Simulation summary

MnInAlS4 (I-4) by DFT (r2SCAN) -> volume 23.2 Å³/atom
Mg₁₄Ti₇O₁₂N₉ (#156) by DFT (r2SCAN) -> volume 9.4 Å³/atom
SrYMgFeO₆ (#7) by DFT (r2SCAN) -> volume 11.1 Å³/atom
In2Si2O7 (Fd-3m) by DFT (r2SCAN) -> volume 9.5 Å³/atom [expt.: In2Si2O7 (C2/m): volume 11.89 Å³/atom (300 K, diffraction)]
Sn3Ge2Te5 (R3m) by r2SCAN+rVV10 -> volume 30.2 Å³/atom
SmRhBi (#62) by DFT (r2SCAN) -> volume 23.1 Å³/atom
Ir₃Bi₂SeS (#160) by DFT (r2SCAN) -> volume 20.4 Å³/atom
Zn₂SeS (#115) by DFT (r2SCAN) -> volume 21.1 Å³/atom
TaW₂B (#63) by DFT (r2SCAN) -> volume 13.6 Å³/atom
GeSi₂O₆ (#19) by DFT (r2SCAN) -> volume 15.2 Å³/atom
CsBaP (#194) by r2SCAN+rVV10 -> volume 33.8 Å³/atom
Nb8Mo6O7 (P4/mmm) by HSEsol -> volume 13.1 Å³/atom